1. Hg3ZnS4 (P-43m), neutral S interstitial, 32-atom cell, from the pure elements: DFT-HSE06 (remark: doubtful: it includes the strain energy of another functional's geometry) ΔE_f 1.72 eV
2. UOSe (P4/nmm), (100) surface, d_slab = 3.8 Å: DFT-PBEsol largest single-site spin moment (m_max) 1.622 μ_B
3. IrRh2Pt (P4/mmm), (110) surface, d_slab = 9.6 Å: DFT (LDA) electronic DOS in a window of about ±0.2 eV centered on the Fermi energy 1.438 states/eV per atom
4. GeBi4Te7 (P-3m1), Rh substituting for Bi (site 2 of 2), 1 in 16: r2SCAN+rVV10 substitution energy 0.52 eV
5. SrGeTeO6 (P312), (11-20) surface, d_slab = 10.2 Å: DFT-r2SCAN CBM depth below vacuum 4.77 eV
6. ordered In0.375Ga0.125Al0.5N (P3m1), neutral vacant N site (site 7 of 8), 48-atom host supercell, chemical potentials taken from the elemental phases: PET-OMat-S (machine-learned potential) ΔE_f 0.86 eV
7. Nb2Se3 (P3m1): r2SCAN+D3(BJ) volume 20.1 Å³/atom; vs lab value: Nb2Se3 (P21/m): volume 20.02 Å³/atom (diffraction)
8. ordered Mg0.25Zn0.75Se0.75Te0.25 (R3m), (11-20) surface, d_slab = 10.3 Å: DFT (LDA) calculated minimum direct band gap 1.596 eV
9. Zr3S4Te2 (P3m1), neutral Zr vacancy (site 2 of 3), 36-atom cell, from the pure elements: HSE06+D3(BJ) (remark: doubtful: it includes the strain energy of another functional's geometry) ΔE_f 5.59 eV
10. PdAl2 (Fm-3m), Sb at the Pd position, substitution level 1/16: optB88-vdW (remark: doubtful) electronic DOS in a window of about ±0.4 eV centered on the Fermi energy 0.343 states/eV per atom
11. Mo2SeTe3 (Cm), sheet, 3 layers: DFT (LDA) (remark: doubtful) CBM depth below vacuum 4.69 eV
12. ordered Mg0.5Hg0.5Se (I-42d), (110) surface, d_slab = 4.2 Å: SevenNet-0 (machine-learned potential) surface formation energy 0.21 J/m^2
13. Mg6Ag2Ga (P-3m1), neutral Ag-on-Mg antisite (next to 4 Ag, 3 Ga and 7 Mg), 36 atoms per supercell: DFT-PBEsol electronic DOS in a window of about ±0.4 eV centered on the Fermi energy 0.301 states/eV per atom
14. Rb3KH4 (Pm-3m), neutral H vacancy (next to 6 Rb), 32-atom cell: DFT-r2SCAN net spin magnetisation per cell 1 μ_B, largest single-site spin moment (m_max) 0.020 μ_B
15. IrPt7 (Fm-3m), neutral vacant Pt site (next to 2 Ir and 10 Pt), Ir-rich limit, 32-atom supercell: rMS-RPBEl (remark: doubtful: it includes the strain energy of another functional's geometry) ΔE_f 1.15 eV
16. InAl2As3 (Pmn2_1): DFT-HSE06 calculated energy gap 1.62 eV
17. ScPd7As2 (I4/mmm), neutral vacant As site, 30 atoms per supercell: DFT-PBEsol electronic DOS in a window of about ±0.4 eV centered on the Fermi energy 0.347 states/eV per atom
18. LiSnS2 (R-3m), (10-10) surface, d_slab = 4.3 Å: DFT-r2SCAN (remark: doubtful: a label or description may not fit the structure that was computed) surface formation energy 0.26 J/m^2
19. TaRuCu (I4mm): DFT (LDA) electronic DOS in a window of about ±0.4 eV centered on the Fermi energy 0.634 states/eV per atom
20. Zn6Se5Te (P3m1), Cl at the Se position (site 1 of 5), 20% Cl substitution: DFT-r2SCAN lattice parameter along the a axis 4.063 angstrom, c-axis lattice parameter 20.60 angstrom, ⟨d_NN⟩ (dopant site, 4-fold coordination) 2.658 angstrom, change in average atomic volume 3.643 %
21. Zr5NbC5 (C2/m): vdW-DF3-opt2 electronic DOS in a window of about ±0.4 eV centered on the Fermi energy 0.342 states/eV per atom
22. Au3Sn3Bi (R-3): SevenNet-l3i5 (machine-learned potential) (remark: doubtful: it relaxed to a cell whose proportions differ from the given one's by over 8%) formation energy from the elements -0.10 eV/atom
23. Cd6Se5Te (P31m), (10-10) surface, 19.6 Å film: DFT-HSE06 ionisation energy 6.13 eV
24. AgCu3 (P4/nmm), (100) surface, d_slab = 6.8 Å: DFT-PBEsol surface formation energy 1.58 J/m^2